Within HSE06, a 2D slab of GeBi2Te4 [R-3m] (N = 2 layers) is found to have a CBM depth below vacuum of 4.14 eV.
The (001) surface of ScGaO3 [Pnma] (10.0 Å film) was studied in HSEsol, where its CBM depth below vacuum equals 3.08 eV.
a M'-yttrium tantalate(0 1 0) slab (thickness t = 10.8 Å) was studied in PBE, where its CBM depth below vacuum equals 3.48 eV.
Experiment gives CdS (P63mc) an electron affinity of 4.8 eV (single crystal, photoemission). Within HSE06@PBE, a wurtzite cadmium sulfide(11-20) slab [P63mc] (thickness t = 8.3 Å) is found to have a CBM depth below vacuum of 3.98 eV.
Within HSE06@PBE, the (001) surface of GeSi2 [C2/m] (3.8 Å film, hydrogen-capped) is found to have a CBM depth below vacuum of 2.69 eV.
When CuGaSe2 (I-42d) is measured, the electron affinity is 4 eV. Within r2SCAN+D3(BJ), a chalcopyrite copper gallium diselenide(1 1 0) slab (thickness t = 6.0 Å) is found to have a CBM depth below vacuum of 4.63 eV.
Within HSE06@PBE, a neutral Bi-on-Sb antisite defect in a sheet of BiSbTe3 (simulation box of 20 atoms) is found to have a CBM depth below vacuum of 4.03 eV.
Within rVV10, a 2D slab of ordered GaTe0.5Se0.5 [R3m] (N = 4 layers) (remark: doubtful) is found to have a CBM depth below vacuum of 4.34 eV.
When the (110) surface of InP (F-43m) is measured, the electron affinity is 4.4 eV ((110) face, derived from the photoelectric threshold). a zinc blende indium phosphide(1 1 0) slab [F-43m] (thickness t = 8.3 Å) was studied in HSE06@PBE, where its CBM depth below vacuum equals 3.65 eV.
As measured, SnSe (orthorhombic (GeS-type, Pnma)) has an electron affinity of 4.03 eV ((100) face, photoemission plus optical absorption). Within rev-vdW-DF2, a 2D slab of orthorhombic tin selenide [Pnma] (N = 2 layers) is found to have a CBM depth below vacuum of 3.72 eV.
When BN (cubic, F-43m) is measured, the electron affinity is -0.3 eV. A 2D slab of boron nitride [P-6m2] (layer count 1) was studied in LDA, where its CBM depth below vacuum equals 1.57 eV.
Within PBEsol, a 2D slab of molybdenum disulfide is found to have a CBM depth below vacuum of 4.12 eV.
A 2D slab of ordered W0.5Mo0.5O3 [Pmn21] (N = 2 layers) was studied in LDA, where its CBM depth below vacuum equals 7.18 eV.
Within PBE+D3(BJ), a 2D slab of InGaSSe [P3m1] (N = 4 layers) (remark: doubtful) is found to have a CBM depth below vacuum of 4.17 eV.
Within RPBE, a rubidium hexafluoroarsenate(11-20) slab [R-3] (thickness t = 11.7 Å) is found to have a CBM depth below vacuum of 4.14 eV.
The (11-20) surface of InGaSbBi [R3m] (9.1 Å film) was studied in PBE+D3(BJ), where its CBM depth below vacuum equals 3.88 eV.
Within PBEsol, an ordered In0.5Ga0.5N(0 1 0) slab [Pmc21] (thickness t = 5.8 Å) is found to have a CBM depth below vacuum of 4.31 eV.
Measurements on Ga2O3 (β) find an electron affinity of 4 eV (bulk). Within PBE, an alpha-gallium oxide(0001) slab (thickness t = 4.5 Å) is found to have a CBM depth below vacuum of 3.92 eV.
a MgCd2SeTe2(11-20) slab [P3m1] (thickness t = 9.1 Å) was studied in WC, where its CBM depth below vacuum equals 3.80 eV.
Within PBE+D3(BJ), a sheet of In3Ga3Se5Te [Cm] (1 layer) (remark: doubtful) is found to have a CBM depth below vacuum of 4.01 eV.
a β-germanium nitride(0001) slab (thickness t = 6.2 Å) was studied in HSE06@PBE, where its CBM depth below vacuum equals 4.77 eV.
The (100) surface of Cd4HgTe5 [I-4] (20.5 Å film) was studied in RPBE, where its CBM depth below vacuum equals 4.14 eV.
Within PBEsol, an ordered Ga0.5Al0.5As(0 1 0) slab [Cm] (thickness t = 8.0 Å) is found to have a CBM depth below vacuum of 3.88 eV.
Within r2SCAN+D3(BJ)-ATM, a 2D slab of ordered Sc2Se0.5S2.5 (remark: doubtful) is found to have a CBM depth below vacuum of 5.23 eV.
A 2D slab of Sb4SSe3Te2 [Cm] (layer count 1) was studied in LDA (remark: doubtful), where its CBM depth below vacuum equals 5.01 eV.
Within LDA, a wurtzite magnesium telluride(10-10) slab (thickness t = 7.9 Å) is found to have a CBM depth below vacuum of 3.77 eV.
Within HSE06@PBE, a gold(III) oxide(0 1 0) slab [Fdd2] (thickness t = 6.4 Å) is found to have a CBM depth below vacuum of 6.33 eV.
a HfPtSi(1 1 0) slab [F-43m] (thickness t = 8.6 Å) was studied in PBE, where its CBM depth below vacuum equals 3.97 eV.
A 2D slab of orthorhombic silicon phosphide [Cmc21] (layer count 1) was studied in LDA, where its CBM depth below vacuum equals 4.23 eV.
Within r²SCAN, the (11-20) surface of In2AsSb [P3m1] (8.9 Å film) is found to have a CBM depth below vacuum of 3.84 eV.
Within HSE06@PBE, a CdHgZn2S4(0 1 0) slab [Cm] (thickness t = 3.9 Å) is found to have a CBM depth below vacuum of 3.45 eV.
Within HSE06@PBE, a neutral vacant Te site (site 1 of 6) in a sheet of BiSb3Te6 (simulation box of 20 atoms) (remark: doubtful) is found to have a CBM depth below vacuum of 4.14 eV.